- GaAl₂PAs₂ (Imm2), lattice fixed to that of InAl₂PAs₂: SCAN calculated band gap 1.41 eV
- AlP3N4 (Pmm2): r2SCAN+rVV10 calculated band gap 0.00 eV
- TaWSe₄ (P6̄m2), uniaxial strain ε = -0.75% along [112̄0]: rev-vdW-DF2 calculated band gap 0.00 eV
- BaSr₂Sn₃O₉ (P4/mmm), biaxial ε∥ = -0.8%, (001) plane: r2SCAN calculated band gap 2.10 eV
- Mn2TeSe (P3m1): PBEsol calculated band gap 0.00 eV; vs experiment: Mn2TeSe (alloy, P63mc): band gap 2.7 eV (film, UV-visible optical transmission)
- SrSnSe3 (P63/mmc), on the lattice of SrSnS3: PBEsol calculated band gap 0.00 eV
- SnCdO2 (Cm), on the lattice of SnGeO2: rev-vdW-DF2 calculated band gap 0.00 eV
- scandium niobate (P4̄m2): GW (G0W0 from PBE) calculated band gap 3.01 eV; vs experiment: ScNbO4 (monoclinic wolframite-type, P2/c): band gap 4.8 eV (powder, UV-vis diffuse reflectance)
- Li2TaNbO6 (R-3), +0.8% biaxial strain in the (0001) plane: HSE06@PBE calculated band gap 4.80 eV
- SiGe (Pmma), uniaxial strain ε = -1.6% along [001]: mBJ calculated band gap 0.97 eV; vs experiment: Si0.5Ge0.5 (alloy, amorphous): optical gap 1.43 eV (film, hydrogenated a-Si,Ge:H, about 50 at.% Ge, magnetron sputtered, Tauc plot)
- InGa₅As₆ (Pmm2), shear strain of +4.5% between the [001] and [100] directions: HSE06@PBE calculated band gap 0.61 eV
- NiCuAl (F4̄3m): PW91 calculated band gap 0.00 eV